{"compound": "CsGaBr4", "space_group": "Pnma", "system": "(100) surface, 12.2 Å film", "method": "r2SCAN+D4", "ionization potential [eV]": 7.14}
{"compound": "ScMn2Al5", "space_group": "I4/mmm", "method": "DFT (PBEsol)", "bulk modulus [GPa]": 114}
{"compound": "In2PbF4", "space_group": "I4/mmm", "system": "two-dimensional crystal, layer count 1", "method": "hybrid DFT (HSE06)", "ionization potential [eV]": 5.65}
{"compound": "MgCd2S3", "space_group": "P3m1", "system": "nitrogen-for-sulfur substitution (site 1 of 6), 1 out of 18", "method": "TASK", "remark": "doubtful: the moment doesn't fit the electron count, so bands are partly filled on this k-mesh", "calculated widest gap near the Fermi level [eV]": 2.984, "calculated gap between filled and empty levels [eV]": 0.000}
{"compound": "Ti3Nb3Ir2", "space_group": "Pmm2", "system": "neutral titanium vacancy (site 2 of 2), 32-atom cell, μ_i = μ_i(pure element)", "method": "hybrid DFT (HSE06)", "remark": "doubtful: it includes the strain energy of another functional's geometry", "formation energy [eV]": 3.24}
{"compound": "SnS(100) slab", "space_group": "I4/m", "system": "11.1 Å thick film", "method": "WC", "ionization potential [eV]": 5.07, "experiment": "SnS (Pnma): ionisation energy 4.71 eV (single crystal, (100) face, XPS valence band edge and secondary electron cutoff)"}
{"compound": "ZnSe", "space_group": "Pmmn", "system": "(100) surface, 6.0 Å film", "method": "DFT (r2SCAN)", "ionization potential [eV]": 6.19, "experiment": "ZnSe (F-43m): ionisation energy 6.7 eV (approximate)"}
{"compound": "Zr6AlAs2", "space_group": "P-62m", "method": "DFT (PBEsol)", "lowest optical phonon at the zone centre (negative if imaginary) [cm⁻¹]": 102.2}
{"compound": "KNa2YCl6", "space_group": "R3", "system": "tellurium-for-chlorine substitution (site 1 of 2), 1 out of 18", "method": "DFT (PBEsol)", "substitution energy [eV]": 3.57}
{"compound": "CuGaGe", "space_group": "F-43m", "method": "hybrid DFT (HSE06)", "remark": "doubtful", "density of states within about 0.4 eV of the Fermi level [states/eV per atom]": 0.297}
{"compound": "Ge3Se2Te", "space_group": "P21/m", "system": "arsenic-for-tellurium substitution, 1 out of 8", "method": "DFT (r2SCAN)", "calculated gap between filled and empty levels [eV]": 0.000}
{"compound": "TaCuZn2", "space_group": "P4/mmm", "method": "MACE-MPA-0 (machine-learned potential)", "lowest optical phonon at the zone centre (negative if imaginary) [cm⁻¹]": 108.9}
{"compound": "LaScPt2Ge2", "space_group": "P-3m1", "system": "(10-10) surface, 3.8 Å film", "method": "DFT (PBEsol)", "density of states within about 0.2 eV of the Fermi level [states/eV per atom]": 1.204}
{"compound": "Sc5P4O", "space_group": "I4", "method": "DFT (r2SCAN)", "density of states within about 0.4 eV of the Fermi level [states/eV per atom]": 0.212}
{"compound": "La2PtAl", "space_group": "R3m", "system": "(11-20) surface, 13.6 Å film", "method": "optPBE-vdW", "density of states within about 0.2 eV of the Fermi level [states/eV per atom]": 0.971}
{"compound": "TiS2", "space_group": "P63mc", "system": "two-dimensional crystal, layer count 1", "method": "optPBE-vdW", "cleavage energy [J/m²]": 0.35}